Formula  Symmetry  Case  Functional  Remark  Top optical phonon [cm⁻¹]  observed
GeSe  -  sheet, -2% biaxial strain in its plane  DFT-PBEsol  without LO-TO splitting  232  -
ilmenite-type lithium metaarsenate  No. 148  biaxially strained by +1.6% in the (0001) plane, cell otherwise fixed  DFT-PBEsol  without LO-TO splitting  698  -
AuLi7O4  R-3m  -  MACE-MPA-0 (machine-learned potential)  without LO-TO splitting  794  -
Ga3 In2 P5  No. 160  -  GFN1-xTB (tight binding)  without LO-TO splitting  377  -
C8 Si7 Sn1  No. 156  -  SevenNet-l3i5 (machine-learned potential)  without LO-TO splitting  898  -
tantalum nitride  No. 216  fixed HfN cell  optB88-vdW  without LO-TO splitting  281  -
As1 Ge1 Se1  -  2D slab, biaxial in-plane strain ε = +2%  PET-MAD-S 1.6+D3(BJ) (machine-learned potential)  without LO-TO splitting  306  -
Ge3 Sn1  No. 115  +1% isotropic strain within the (100) plane  PET-OMAD-S (machine-learned potential)  without LO-TO splitting  253  -
Ni1 Pt1 Si2  No. 26  under an applied pressure of 10 GPa  DFT-PBEsol  without LO-TO splitting  435  -
Mg2InN  Cmcm  -  PET-MAD-S 1.6 (machine-learned potential)  without LO-TO splitting  572  -
rhombohedral K2Sn2O3  No. 166  -  DFT-r2SCAN  without LO-TO splitting  720  -
palladium thiophosphate  No. 164  -1.5% isotropic strain within the (0001) plane  PBE+D3(BJ)  without LO-TO splitting  702  unstrained Pd3P2S8 (P-3m1): highest zone-centre phonon = 720 cm⁻¹ (Raman)
Br1 Mg2 Sb1  No. 166  -  MACE-MPA-0 (machine-learned potential)  without LO-TO splitting  232  -
Ga2 Se1 Te1  No. 187  under an applied pressure of 8 GPa  MACE-MPA-0+D3(BJ) (machine-learned potential)  without LO-TO splitting  321  -
O8 Si3 Sn1  No. 12  -2% isotropic strain within the (010) plane  DFT-PBEsol  without LO-TO splitting  912  -
PZT 50/50  No. 25  -  BLYP  doubtful: it relaxed to a cell whose proportions differ from the given one's by over 8%; without LO-TO splitting  750  -